Simulation summary

MgMn₂NAs (space group Cmcm) | PBEsol+DMFT | computed band gap Eg 0.00 eV
Si₂S₃O (space group C2) | GW (G0W0@r²SCAN) | computed band gap Eg 5.34 eV
L21 Co₂FeAl, uniaxial [111] strain of -0.75% | HSE06 | computed band gap Eg 0.00 eV
Ba₂BiNbO₆ (space group R3̄), (0001) biaxial strain, ε = +2% | HSE06 | computed band gap Eg 3.18 eV [lab value: Ba2BiNbO6 (double perovskite, R-3): band gap 2.8 eV (film, 300 K, UV-vis-NIR absorption)]
Mg5ZnO6 (space group P-4m2) | DD-r²SCANH | computed band gap Eg 5.90 eV
LuCo₄Au (space group F4̄3m) | HSE06 | computed band gap Eg 0.00 eV
Zr₂PtPdSi₂ (space group Pmn2₁) | HSE06 | computed band gap Eg 0.00 eV
BN (space group P6̄m2), uniaxial ε_[11̄00] = -4.5%, ε⊥ = 0 | LDA | computed band gap Eg 4.20 eV [lab value: unstrained BN (P-6m2): optical gap 6.04 eV (deep-UV cryogenic micro-photoluminescence of the exciton)]
Ag₂ScInS₄ (space group I4̄), sheared by +2.4% between the [001] and [100] axes | PBEsol0+SOC | computed band gap Eg 3.17 eV
Sc₂Co₃Ga (space group R3̄m), uniaxial ε_[11̄00] = +1%, ε⊥ = 0 | TASK | computed band gap Eg 0.00 eV
Cu2GaAlTe4 (space group I-4) | r²SCAN+D4 | computed band gap Eg 0.97 eV [lab value: Cu2GaAlTe4 (alloy, I-42d): band gap 1.65 eV (film, optical absorption)]
NiSi2 (space group Fm-3m), -0.75% biaxial strain in the (110) plane | r²SCAN+rVV10 | computed band gap Eg 0.00 eV